| formula | space group | measured | method | cell volume per atom [A^3/atom] |
|---|---|---|---|---|
| Ca4GaBi | C2/c | - | DFT (r2SCAN) | 33.2 |
| ScZr5Cu6 | Immm | - | DFT (r2SCAN) | 17.2 |
| monoclinic CsRbTe5 | Cm | - | r2SCAN+rVV10 | 40.4 |
| pyrochlore Gd2Pd2O7 | - | - | DFT (r2SCAN) | 12.2 |
| monoclinic BaEuVO4 | C2 | - | r2SCAN+U | 13.9 |
| rhombohedral Rb3Mn2Br8 | R-3m | - | r2SCAN+U+rVV10 | 34.8 |
| hexagonal Sr4RhCuZn2 | P-6m2 | - | r2SCAN+rVV10 | 32.1 |
| hexagonal MgNiP | P-62m | - | DFT (r2SCAN) | 13.4 |
| Pt2GeO6 | C2/m | - | r2SCAN+rVV10 | 11.4 |
| monoclinic Zr2CoIrSb2 | Pm | - | DFT (r2SCAN) | 19.9 |
| monoclinic Mg16Zn12Sn | Cm | - | DFT (r2SCAN) | 18.4 |
| Am2Ti3O8 | C2/m | - | r2SCAN+U | 13.1 |
| hexagonal ScPdGa | P-62m | - | DFT (r2SCAN) | 17.2 |
| hexagonal Hf6VAs2 | P-62m | - | DFT (r2SCAN) | 19.2 |
| triclinic C10H12N4O5S | P1 | volume 9.57 Å³/atom (293 K, diffraction) | r2SCAN+rVV10 | 9.1 |
| triclinic TlUH2F8 | P-1 | - | r2SCAN+rVV10 | 14.8 |
| Ta6NbRh | Amm2 | - | DFT (r2SCAN) | 17.4 |
| cubic ordered Zr0.5Ti0.5Ta | F-43m | - | DFT (r2SCAN) | 19.1 |
| hexagonal GdNiIn | P-62m | - | DFT (r2SCAN) | 20.4 |
| orthorhombic TiMo2 | Fmmm | - | DFT (r2SCAN) | 15.8 |
| rhombohedral LaPd5Sb | R-3 | - | DFT (r2SCAN) | 18.6 |
| triclinic K2AgCeCl8 | P-1 | - | r2SCAN+rVV10 | 29.9 |
| orthorhombic Hf2AlSi3 | Amm2 | - | DFT (r2SCAN) | 16.5 |
| tetragonal Ca2Au2In | P4/mbm | - | DFT (r2SCAN) | 24.3 |